{"compound": "SnSe", "system": "free-standing 2D crystal, +0.75% biaxial strain in its plane", "method": "HSE06@PBE", "computed bandgap energy [eV]": 1.23}
{"compound": "TaAs", "space_group": "I41md", "method": "HSEsol", "remark": "doubtful: the step to a band edge, which was taken from another method's bands, may not hold here", "computed bandgap energy [eV]": 0.00}
{"compound": "pyrite-type CdSe2", "system": "-1% biaxial strain in the (001) plane", "method": "HSE06@PBE", "computed bandgap energy [eV]": 1.41}
{"compound": "orthorhombic HfGeO4", "space_group": "Pmn21", "method": "DFT (PBEsol)", "computed bandgap energy [eV]": 3.89}
{"compound": "trigonal ordered W0.5Mo0.5Te2", "space_group": "P-3m1", "system": "-1.5% biaxial strain in the (0001) plane", "method": "rev-vdW-DF2", "computed bandgap energy [eV]": 0.65}
{"compound": "hexagonal Sr2KAsI2", "space_group": "P-6m2", "method": "HSE06@PBE", "computed bandgap energy [eV]": 1.69}
{"compound": "alpha-Si3N4", "system": "-2% uniaxial strain along [1-100]", "method": "DFT (PBEsol)", "computed bandgap energy [eV]": 4.62, "experiment": "unstrained Si3N4 (P31c): optical gap = 5.6 eV (powder, diffuse reflectance edge)"}
{"compound": "rock-salt LaAs", "space_group": "Fm-3m", "system": "-1.2% biaxial strain in the (001) plane", "method": "PBE+D3(BJ)", "computed bandgap energy [eV]": 0.00}
{"compound": "W5Ta", "space_group": "Cmmm", "method": "LAK", "computed bandgap energy [eV]": 0.00}
{"compound": "hexagonal PbScPBr2", "space_group": "P-6m2", "system": "at 1.5 GPa", "method": "HSEsol", "computed bandgap energy [eV]": 1.44}
{"compound": "trigonal CdGeCO", "space_group": "P3m1", "system": "on the lattice of SnGeCO", "method": "DFT (r2SCAN)", "computed bandgap energy [eV]": 0.00}
{"compound": "tetragonal CrWN", "space_group": "P4/nmm", "system": "+2% uniaxial strain along [110], other dimensions held", "method": "rSCAN", "computed bandgap energy [eV]": 0.00}
{"compound": "monoclinic ordered Ge0.75Si0.25O2", "space_group": "P2", "method": "HSE06@PBE", "computed bandgap energy [eV]": 3.90}
{"compound": "cubic K3PBr6", "space_group": "Fm-3m", "system": "at 1 GPa", "method": "hybrid DFT (HSE06)", "computed bandgap energy [eV]": 3.24}
{"compound": "trigonal NbHf2O6", "space_group": "P-3m1", "system": "-3.6% uniaxial strain along [0001]", "method": "DFT (PBEsol)", "computed bandgap energy [eV]": 0.00}
{"compound": "orthorhombic Ag3Au", "space_group": "Pmmn", "system": "-1.2% uniaxial strain along [010]", "method": "DFT (PBE)", "computed bandgap energy [eV]": 0.00}
{"compound": "tetragonal PtGe3Se3Te", "space_group": "P4/mmm", "system": "-1% uniaxial strain along [110]", "method": "BLYP", "computed bandgap energy [eV]": 0.00}
{"compound": "tetragonal ordered BaZr0.5Ti0.5O3", "space_group": "P4/mmm", "method": "hybrid DFT (HSE06)", "computed bandgap energy [eV]": 3.73, "experiment": "BaZr0.5Ti0.5O3 (alloy, Pm-3m): band gap = 3.3 eV (diffuse reflectance)"}
{"compound": "cubic SrTiO3", "space_group": "Pm-3m", "method": "vdW-DF", "computed bandgap energy [eV]": 1.79, "experiment": "band gap = 3.3 eV (perovskite)"}
{"compound": "HfSe2", "system": "free-standing 2D crystal", "method": "hybrid DFT (HSE06)", "computed bandgap energy [eV]": 1.35}
{"compound": "orthorhombic ordered In0.5Al0.5P0.5As0.5", "space_group": "Pmm2", "method": "GW (G0W0 from PBEsol)", "computed bandgap energy [eV]": 1.66}
{"compound": "orthorhombic ordered Sn0.5Si0.5HfO4", "space_group": "Imm2", "method": "DFT (PBEsol)", "computed bandgap energy [eV]": 2.49}
{"compound": "trigonal ordered Ga0.5Al0.5N", "space_group": "P3m1", "system": "P3m1 order with 33% unlike pairs", "method": "DFT (LDA)", "computed bandgap energy [eV]": 2.67}
{"compound": "monoclinic HfO2", "method": "DFT (PBE)", "computed bandgap energy [eV]": 3.98, "experiment": "band gap = 5.7 eV (monoclinic)"}
{"compound": "tetragonal NbZrN2", "space_group": "P4/mmm", "method": "BLYP", "computed bandgap energy [eV]": 0.00}
{"compound": "trigonal Ga2AlN3", "space_group": "P3m1", "method": "PBE0@PBE", "computed bandgap energy [eV]": 4.50, "experiment": "Ga2AlN3 (alloy, P63mc): band gap = 4.09 eV (film, photoluminescence peak)"}
{"compound": "monoclinic AlGa2BN4", "space_group": "Pm", "system": "-1% biaxial strain in the (001) plane", "method": "GW (G0W0 from PBE)", "computed bandgap energy [eV]": 3.72}
{"compound": "Ga4AlPAs4", "space_group": "Cm", "system": "+0.75% biaxial strain in the (001) plane", "method": "DFT (PBEsol)", "computed bandgap energy [eV]": 0.85}
{"compound": "cubic SrBa2SO6", "space_group": "Fm-3m", "method": "PBE0@PBE", "computed bandgap energy [eV]": 6.44}
{"compound": "tetragonal AlLaO3", "space_group": "I4/mcm", "system": "at 2 GPa", "method": "DFT (PBE)", "computed bandgap energy [eV]": 3.60, "experiment": "AlLaO3 (R-3c) at ambient pressure: band gap = 5.6 eV (single crystal, optical measurement)"}
{"compound": "tetragonal Sn2YKO6", "space_group": "P4/mmm", "method": "DFT (r2SCAN)", "computed bandgap energy [eV]": 2.33}
{"compound": "monoclinic TaTi7SiC3", "space_group": "Cm", "system": "+3% shear strain between [001] and [010]", "method": "RPBE", "computed bandgap energy [eV]": 0.00}